{"compound": "In3AlAs4", "space_group": "Pmmm", "method": "DFT-PBEsol", "density of states N(E) averaged over approximately E_F ± 0.2 eV [states/eV per atom]": 0.368}
{"compound": "rhombohedral ScInN₂", "space_group": "#166", "method": "DFT-PBEsol", "lowest zone-center optical phonon frequency (negative if imaginary) [cm⁻¹]": 132.6}
{"compound": "trigonal BaSr₂Ti₃O₉", "space_group": "#164", "system": "biaxial ε_∥ = +2%, (0001) plane", "method": "DFT-PBE", "mean atomic volume [A^3/atom]": 13}
{"compound": "trigonal TaW₂MoSe₈", "space_group": "#156", "system": "-3.6% (0001) biaxial strain, out-of-plane dimension fixed", "method": "PBE+D3(BJ)", "strain energy [meV atom⁻¹]": 40.23, "mean in-plane stress σ_∥ (positive = tensile) [GPa]": -9.342}
{"compound": "In3GaTe4", "system": "sheet, -3% biaxial strain in its plane", "method": "PET-OMAD-S+D3(BJ) (machine-learned potential)", "strain energy [meV atom⁻¹]": 13.38, "avg. in-plane σ_2D (tension > 0) [N/m]": -2.021}
{"compound": "orthorhombic Cs₂Au₂Zr₂PN₃", "space_group": "#42", "method": "DFT-PBEsol", "density ρ [g/cm³]": 5.787, "mean nearest-neighbour distance [Å]": 2.253, "lattice constant a [Å]": 7.133, "cell parameter along the b axis [Å]": 8.776, "lattice parameter c [Å]": 16.78, "mean distance d_avg of the 2 nearest atoms from the Cs site [Å]": 2.937}
{"compound": "rhombohedral HfMoCN", "space_group": "#160", "method": "DFT (LDA)", "density of states N(E) averaged over approximately E_F ± 0.2 eV [states/eV per atom]": 0.391, "average electron speed at the Fermi level [10⁵ m/s]": 5.194}
{"compound": "tetragonal Ti₂RhAl", "space_group": "#123", "method": "MS2", "density of states N(E) averaged over approximately E_F ± 0.2 eV [states/eV per atom]": 0.992, "average electron speed at the Fermi level [10⁵ m/s]": 3.048}
{"compound": "rhombohedral ScAlO₃", "space_group": "#161", "method": "DFT (LDA)", "density ρ [g/cm³]": 4.217, "mean nearest-neighbour distance [Å]": 1.893, "lattice constant a [Å]": 5.019, "lattice parameter c [Å]": 12.99, "mean distance d_avg of the 6 nearest atoms from the Sc site [Å]": 2.104, "observed": "ScAlO3 (perovskite, Pnma): density 4.28 g/cm³"}
{"compound": "rhombohedral GaAlO₃", "space_group": "#155", "system": "biaxial ε_∥ = -2.4%, (112̄0) plane", "method": "DFT-PBEsol", "calculated lowest direct band-gap energy E_dir [eV]": 4.330, "observed": "GaAlO3 (alloy, R-3c): band gap 6.45 eV (film, XPS energy-loss onset)"}
{"compound": "trigonal ScVBr₆", "space_group": "#162", "system": "lattice parameters set to ScVCl₆ values", "method": "vdW-DF-cx", "density of states N(E) averaged over approximately E_F ± 0.2 eV [states/eV per atom]": 0.652, "spin polarization near the Fermi level [%]": 99.96, "largest single-site spin moment (m_max) [μ_B]": 1.802}
{"compound": "In2PAs", "space_group": "P-4m2", "method": "DFT-PBE", "remark": "without LO-TO splitting", "highest-frequency Γ mode without LO–TO splitting [cm⁻¹]": 279}
{"compound": "bct Sn", "space_group": "#139", "method": "GFN1-xTB (tight binding)", "mean atomic volume [A^3/atom]": 20, "observed": "volume 29.51 Å³/atom (diffraction)"}
{"compound": "willemite-II Si₃N₄", "system": "biaxial ε_∥ = -1.5%, (111) plane", "method": "DFT-PBE", "strain energy [meV atom⁻¹]": 8.557, "mean in-plane stress σ_∥ (positive = tensile) [GPa]": -9.331}
{"compound": "tetragonal NaAlSi", "space_group": "#129", "system": "-0.75% uniaxial deformation along [001]", "method": "DFT-PBEsol", "lattice constant a [Å]": 4.108, "lattice parameter c [Å]": 7.243, "density ρ [g/cm³]": 2.120, "mean nearest-neighbour distance [Å]": 2.734, "shortest Na–neighbor distance in the first coordination shell [Å]": 3.084, "longest Na bond length in the first coordination shell [Å]": 3.514, "observed": "unstrained NaAlSi (P4/nmm): a = 4.119, c = 7.362 Å (polycrystal)"}
{"compound": "hexagonal NaZnSn", "space_group": "#194", "method": "SevenNet-0 (machine-learned potential)", "remark": "doubtful: it relaxed to a cell whose proportions differ from the given one's by over 8%", "elastic modulus C44 [GPa]": 14.87, "Poisson's ratio from the Hill-averaged bulk and shear moduli": 0.306, "v_L (polycrystal) [km/s]": 3.000, "transverse elastic wave velocity in the polycrystal [km/s]": 1.585, "θ_D from elastic constants [K]": 186.8}